tellurium trioxide (space group #62) by HSE06@PBE -> calculated electronic band gap 2.3 eV; vs observed: TeO3 (R-3c): optical gap 3.1 eV (at an unstated temperature, by diffuse reflectance)
In5GaN6 (space group #157), (10-10) surface, 10.4 Å film by HSE06 -> calculated electronic band gap 1.3 eV
MgSn2O3 (space group Cmme) by PBE+D3(BJ) -> calculated electronic band gap 0.0 eV
lead selenide (space group #63), freestanding sheet, 3 layers by HSE06@PBE -> calculated electronic band gap 1.4 eV; vs observed: bulk PbSe (phase not stated): band gap 0.26 eV (298 K, direct, at L, optical absorption)